{"formula": "Sc2Zr3Zn2", "sg": "R3m", "xc": "HSE06", "calculated Eg [eV]": 0.00}
{"formula": "gamma-germanium nitride", "case": "ε_[001] = +2%, uniaxial", "xc": "HSE06", "calculated Eg [eV]": 3.32}
{"formula": "magnesium silicon nitride", "sg": "I-42d", "case": "pressure: 15 GPa", "xc": "WC", "calculated Eg [eV]": 3.48, "experimental value": "MgSiN2 (Pna21) at ambient pressure: band gap 5.6 eV (X-ray emission and absorption)"}
{"formula": "Al₂GaN₃", "sg": "Imm2", "case": "pressure: 5 GPa", "xc": "DD-PBE0", "calculated Eg [eV]": 5.05, "experimental value": "Al2GaN3 (alloy, P63mc): band gap 4.87 eV (film, optical transmittance and reflectance)"}